As4SeO [Pc, #7], at 2 GPa by rev-vdW-DF2 -> lattice constant a 6.143 Å, b lattice parameter 10.60 Å, c-axis lattice parameter 3.750 Å, mass density 5.635 g/cm^3, average distance from each atom to its closest neighbor 2.280 Å, min. O–1NN distance 1.731 Å
thallium lead triiodide (TlPbI3) [Pm-3m, #221], at 6 GPa by GW (G₀W₀@PBE) -> theoretical minimum direct band gap 1.076 eV; vs experiment: TlPbI3 (Cmcm) at ambient pressure: band gap 2.3 eV
FeCoPt2 [F-43m, #216] by revPBE -> net spin moment 1.36 Bohr magnetons per atom
Zn3S2Se [I-4m2, #119] by HSE06@PBE -> theoretical minimum direct band gap 2.850 eV
NbMoPt4Si6 [Pm] by MACE-MPA-0 (machine-learned potential) -> volume per atom 15.0 Å³/atom
β-YPS, -1.5% biaxial strain in the (001) plane by PET-MAD-S 1.6+D3(BJ) (machine-learned potential) -> volume per atom 12.8 Å³/atom; vs experiment: unstrained Y2Si2O7 (C2/m): volume 12.92 Å³/atom (280 K, diffraction)
Ga2AlN3 [P3m1, #156], +3% uniaxial strain along [11-20], other dimensions held by B3LYP -> theoretical minimum direct band gap 3.985 eV; vs experiment: Ga2AlN3 (alloy, P63mc): band gap 4.09 eV (film, photoluminescence peak)
bismuth nickel oxide (BiNiO3) [R3c, #161] by DFT (PBE) -> density of states within about 0.2 eV of the Fermi energy 0.509 states/eV per atom
NbW3S8 [P-6m2, #187] by DFT-LDA -> volume per atom 17.1 Å³/atom
ordered Ba0.5Sr0.5ZrO3 [P4/mmm, #123], -4.5% biaxial strain in the (001) plane by DFT-LDA (remark: doubtful) -> hole conductivity effective mass (directional harmonic mean) 1.171 m₀
elemental barium (Ba) [Im-3m, #229] by DFT (PBEsol) -> lattice constant a 4.891 Å, mass density 3.899 g/cm^3, average distance from each atom to its closest neighbor 4.235 Å; vs experiment: a = 5.02 Å (bcc, 298 K), density 3.59 g/cm³ (bcc, 293 K, X-ray diffraction)
cadmium germanium diphosphide (CdGeP2) [R3m, #160] by r²SCAN+D3(BJ) -> density of states within about 0.2 eV of the Fermi energy 0.214 states/eV per atom
Cs2RbI3 [I4/mmm, #139] by DFT (PBE) -> elastic modulus C13 2.87 GPa, elastic modulus C33 19.91 GPa, elastic modulus C44 2.54 GPa
Hf4ZnSn [C2/m, #12] by DFT (PBEsol) -> lattice constant a 10.63 Å, b lattice parameter 3.644 Å, c-axis lattice parameter 6.574 Å, mass density 12.29 g/cm^3, average distance from each atom to its closest neighbor 2.912 Å, conventional-cell β 107.7 °
ZrTi2VC4 [Pmmm], -1.2% biaxial strain in the (001) plane by GFN1-xTB (tight binding) -> volume per atom 9.8 Å³/atom
Rb7CrP4 [Pmn21] by DFT (PBE) -> volume per atom 35.3 Å³/atom
AlSbO4 [C2221], at 1.5 GPa by r²SCAN+D3(BJ) (remark: doubtful: it includes the strain energy of another functional's geometry) -> enthalpy with the P3121 phase taken as zero 37.33 meV per atom
ordered In0.4Ga0.6P0.2As0.8 [R3m, #160], at 2 GPa by DFT (PBEsol) -> lattice constant a 4.055 Å, c-axis lattice parameter 49.78 Å, mass density 5.408 g/cm^3, average distance from each atom to its closest neighbor 2.435 Å, min. Ga–1NN distance 2.333 Å, distance from Ga to its farthest first-shell neighbor 2.465 Å
Co6GeSi5 [Pmm2, #25], -2.25% uniaxial strain along [001], other dimensions held by DFT (PBEsol) -> net spin moment 0.20 Bohr magnetons per atom
ordered Ga0.5In0.5P [P3m1, #156] by GW (G₀W₀@LDA) -> theoretical minimum direct band gap 1.269 eV; vs experiment: Ga0.5In0.5P (alloy, F-43m): band gap 1.9 eV (298 K, direct, random alloy (disordered Ga/In))
Ti6CN5 [C2/m, #12] by DFT (PBEsol) -> lattice constant a 5.168 Å, b lattice parameter 8.958 Å, c-axis lattice parameter 5.170 Å, mass density 5.435 g/cm^3, average distance from each atom to its closest neighbor 2.094 Å, conventional-cell β 109.5 °
Tl2AuCuO2 [C2/m, #12] by r2SCAN meta-GGA -> E_form -0.45 eV/atom
HfZr2Nb2N5 [R3m], -0.8% biaxial strain in the (0001) plane by r2SCAN meta-GGA -> lattice constant a 3.161 Å, c-axis lattice parameter 39.26 Å, mass density 9.048 g/cm^3, average distance from each atom to its closest neighbor 2.232 Å, out-of-plane strain normal to (0001) 0.767 %
zinc metaphosphate (ZnP2O6) [C2/c, #15], +6.75% shear strain between [001] and [010] by HSE06@PBE -> theoretical minimum direct band gap 6.647 eV